First-principles data

formula; symmetry; case; method; remark; result; lab value
monoclinic TlGaSe2; C2/c; -; r²SCAN0; -; calculated smallest direct gap 2.97 eV; -
layered LiVO2; -; -; optB88-vdW; -; "unit-cell parameter a 2.858 angstrom; unit-cell parameter c 14.771 angstrom"; a = 2.84, c = 14.7 Å (α-NaFeO2 type)
orthorhombic Na3VB6O13; P212121, No. 19; -; revTPSS; -; E_f -2.35 eV atom⁻¹; -
rhombohedral Na2SrGeS4; R3c, No. 161; -; BLYP; -; E_f -1.25 eV atom⁻¹; -
rhombohedral Tl3AsSe3; R3m, No. 160; -; PBE+D3; -; bulk elastic modulus 23 GPa; -
chalcostibite CuSbS2; -; -; r²SCAN+D4; the highest polar mode's; zone-centre transverse optical phonon frequency 347 cm⁻¹; -
monoclinic B2S3; P21/c; -; r²SCAN0; -; calculated smallest direct gap 4.28 eV; -
monoclinic Ba3Ta2Se9; P21/c, No. 14; on the r2SCAN+rVV10 structure; G0W0@r²SCAN, plus r²SCAN's shift by spin-orbit coupling; -; calculated band gap 2.26 eV; band gap = 1.6 eV (monoclinic Ba3TM2Se9 type, powder, 298 K, UV-vis diffuse reflectance)
trigonal Sr5Nb4O15; P-3c1, No. 165; -; DFT (PBE); -; E_f -2.94 eV atom⁻¹; -
tetragonal BaMn2P2; I4/mmm, No. 139; -; MS2; -; "unit-cell parameter a 3.981 angstrom; unit-cell parameter c 13.021 angstrom"; a = 4.037, c = 13.061 Å
wurtzite CdS; P63mc, No. 186; -; HSE06+D3; -; calculated band gap 2.28 eV; band gap = 2.42 eV (hexagonal)
hexagonal EuIn2As2; P63/mmc, No. 194; -; BLYP; -; spin moment of europium 6.82 μB; -
tetragonal CsAuBr3 perovskite; -; on the r2SCAN+rVV10 structure; DD-r²SCANH; -; calculated smallest direct gap 0.72 eV; band gap = 1.6 eV
zincblende ZnS; -; -; r²SCAN+D3; of the electrons alone, at long wavelengths; "refractive index (RI) 2.33; Δn 0.000"; "refractive index = 2.37 (at 589 nm); ZnS (wurtzite, P63mc): size of the birefringence = 0.004 (single crystal, at 1400 nm)"
rutile MnF2; P42/mnm; -; r²SCAN0; -; mean atomic volume 12.9 Å³ per atom; volume = 13.10 Å³/atom (diffraction)
orthorhombic FeOCl; Pmmn, No. 59; -; r²SCAN+U+rVV10; -; spin moment of iron 3.89 μB; -
monoclinic K3Cr2P3S12; P21/c, No. 14; -; BEEF-vdW; it relaxed far from the starting structure; mean atomic volume 28.3 Å³ per atom; volume = 26.15 Å³/atom (diffraction)
GdVO4; I41/amd; -; DFT (PBEsol); -; mean atomic volume 13.5 Å³ per atom; volume = 13.63 Å³/atom (diffraction)
tetragonal BaO2; -; -; HSEsol; -; calculated band gap 3.53 eV; -
T′-Nd2CuO4; -; -; PBE+D3; -; mean atomic volume 13.7 Å³ per atom; volume = 13.57 Å³/atom (293 K, diffraction)
paraelectric SbSI; Pnma, No. 62; -; r²SCAN-L; -; calculated band gap 1.80 eV; band gap = 1.89 eV (paraelectric orthorhombic Pnma, single crystal, 300 K, optical absorption spectroscopy)
cubic LaV2Al20; Fd-3m, No. 227; -; revPBE; -; "sound velocity, longitudinal 7.06 km/s; shear wave velocity 4.20 km/s; θ_Debye 536 K"; Debye temperature = 430 K (CeCr2Al20-type cubic, powder, calorimetric, heat capacity)
α-NbO2; I41/a; -; DFT (PBE); -; bulk elastic modulus 212 GPa; bulk modulus = 235 GPa
orthorhombic NdGaO3; Pnma, No. 62; -; PBE0; the highest polar mode's; zone-centre transverse optical phonon frequency 595 cm⁻¹; -